WVC2 (Pmm2) was studied in DFT-r2SCAN, where its mean atomic volume equals 10 Å3/atom.

Within EAM (force field), Na (Im-3m) (at 2 GPa) is found to have a mean atomic volume of 33 Å3/atom. As measured, Na (Im-3m) at ambient pressure has a volume of 39.49 Å³/atom (293 K, diffraction).